First-principles data

B1 NaCl by r2SCAN => average volume per atom 22.2 Å³/atom; vs lab value: volume = 21.99 Å³/atom (293 K, diffraction)
Y5Pb3 [P63/mcm] by SCAN => average volume per atom 29.1 Å³/atom
tugarinovite (MoO<sub>2</sub>) by PBE+U => average volume per atom 11.9 Å³/atom; vs lab value: volume = 10.83 Å³/atom (diffraction)
WCl<sub>6</sub> [R-3, #148] by optB88-vdW => average volume per atom 25.4 Å³/atom; vs lab value: volume = 25.50 Å³/atom (diffraction)
CeAl<sub>2</sub> [Fd-3m, #227] by HSE06+D3 => average volume per atom 20.8 Å³/atom; vs lab value: volume = 21.74 Å³/atom (diffraction)
L10 MnPt by r2SCAN+rVV10 => average volume per atom 14.5 Å³/atom; vs lab value: volume = 13.79 Å³/atom (diffraction)
NbN [Fm-3m, #225] by LDA => average volume per atom 10.3 Å³/atom; vs lab value: volume = 10.52 Å³/atom (diffraction)
CrB-type YSi [Cmcm] by r2SCAN0 => average volume per atom 21.5 Å³/atom